Computed values

HSE06 run on wurtzite GaSb finished: computed least direct gap = 0.71 eV [experiment: GaSb (P63mc): band gap 0.84 eV (nanostructure, monochromated valence EELS onset)]
r2SCAN+rVV10 run on monoclinic Cd1 Cu2 Ge1 S1 Te3 (Cm) finished: rise of the highest Raman-active line for 1% of linear compression = 16.4 cm⁻¹
AMSET without the carriers' screening of phonons (r2SCAN's bands fitted to HSE06's, with spin-orbit coupling) run on tetragonal Ba3 Mo4 O16 Sr1 (P-4), temperature: 900, bands: hse06, carriers: electrons, doping: 19 finished: Seebeck coefficient with 10¹⁹ electrons per cm³ at 900 K by AMSET = -593 μV/K, peak power factor with electrons at 900 K by AMSET = 0.6 μW/(cm K²), peak power factor with electrons at 900 K by AMSET along the best axis = 0.8 μW/(cm K²), ratio of the best axis's peak power factor with electrons at 900 K by AMSET to the worst axis's at that doping = 4.8, peak figure of merit with electrons at 900 K for an assumed lattice = 0.05
r2SCAN run on Ag6TcF12 (R-3) finished: net magnetic moment = 0.05 μB per atom
r2SCAN+DMFT at 600 K with a fixed double counting run on cubic Al1 Fe4 Ge1 (F-43m), double counting: fixed, bands: r2scan, kelvin: 600, wavelength: 5000 finished: paramagnet's gap in DMFT's optics = 0.0 eV, reflectance at 5000 nm by DMFT = 84 %, absorption coefficient at 5000 nm by DMFT = 29.6 per μm, weight of the conductivity under 0.5 eV by DMFT, as a share of the bands' = 81 %, solar absorptance of a flat surface by DMFT = 35.9 %, daylight transmittance of a metal's 10 nm film by DMFT = 18 %
the Boltzmann equation for a metal (r2SCAN, scaled by Ziman's formula, with PBEsol's spin-orbit correction) run on hexagonal C1 Hf1 In1 Nb1 (P-6m2), spin-orbit: if heavy finished: phonon-limited resistivity at 77 K by Ziman's formula in r2SCAN, with any correction for spin-orbit coupling = 5.17 μΩ cm
r2SCAN+rVV10 run on orthorhombic Se1 Sn1 (Pnma), (100) facet finished: ionization potential = 4.69 eV [experiment: ionisation energy 4.92 eV (orthorhombic (GeS-type, Pnma), (100) face, XPS secondary cut-off)]
strained cells' levels (r2SCAN, without spin-orbit coupling) run on monoclinic Cs1 Se3 Te1 (P2_1/c) finished: holes' deformation potential = 1.1 eV
HSE06, with r2SCAN's spin-orbit correction run on tetragonal Ga2 Ge1 Te1 (I-42d) finished: computed band gap in the photodiode = 0.79 eV
HSE06 run on wurtzite MgSe finished: formation energy = -1.42 eV per atom [experiment: MgSe (phase not stated): formation enthalpy -65.2 kcal/mol (298 K)]
AMSET (on r2SCAN's bands) run on Pb2MgUO6 (P21/c) finished: mobility of electrons in the photodiode = 0.4 cm²/(V s), mobility of holes in the photodiode = 12.1 cm²/(V s)
r2SCAN run on trigonal ordered Hf0.375Zr0.625N (P-3m1) finished: density = 9.60 g/cm³, energy above competing phases = 0 meV/atom, cohesive energy = 7.33 eV/atom, states at Fermi level = 0.07 per eV per atom
r2SCAN run on monoclinic La2 O1 S2 (P2_1/c), (10-2) facet finished: surface energy = 0.73 J/m²
r2SCAN run on hexagonal Ba3 O9 Ru2 Tm1 (P6_3/mmc) (remark: 4f levels left out) finished: computed least direct gap = 0.78 eV
r2SCAN+rVV10 run on hexagonal GaTe (P6_3/mmc) finished: density = 5.38 g/cm³, energy above competing phases = -83 meV/atom, cohesive energy = 3.18 eV/atom [experiment: GaTe (monoclinic, C2/m): density 5.44 g/cm³]
Boltzmann equation in r2SCAN run on Ga2TeSe2 (I41md) finished: ratio of the best direction's lattice thermal conductivity to the worst's at 300 K by the Boltzmann equation in r2SCAN = 1.05, lattice thermal conductivity in its worst direction at 300 K by the Boltzmann equation in r2SCAN = 2.90 W/(m K), mean width of the phonons, as a share of their frequency, in r2SCAN at 300 K = 1.2 %, mean lattice thermal conductivity at 300 K by the Boltzmann equation in r2SCAN = 2.99 W/(m K)
r2SCAN+rVV10 run on monoclinic Ag2 Cd1 Se1 Si1 Te3 (Cm) finished: volume = 29.4 Å³ per atom
r2SCAN+rVV10 run on Bi4O7 (P-1) finished: bulk modulus = 91 GPa [experiment: bulk modulus 101 GPa (synchrotron powder XRD in a diamond anvil cell)]
r2SCAN run on cubic C1 Ni3 Zn1 (Pm-3m) finished: formation energy = -0.04 eV per atom
r2SCAN run on tetragonal Ge2 Pt2 Th1 (P4/nmm) finished: net magnetic moment = 0.00 μB per atom
r2SCAN run on rhombohedral Al1 Fe3 Y2 (R-3m), (10-11) facet finished: surface energy = 1.64 J/m²
r2SCANh run on monoclinic ordered Sr0.5Ca0.5O2 (C2/m) finished: computed band gap = 4.49 eV
HSE06+D3 run on tetragonal BiOI finished: volume = 23.2 Å³ per atom [experiment: volume 24.16 Å³/atom (diffraction)]
HSE06+D3 run on rhombohedral As1 Ga1 Te1 Zn1 (R3m) finished: volume = 24.6 Å³ per atom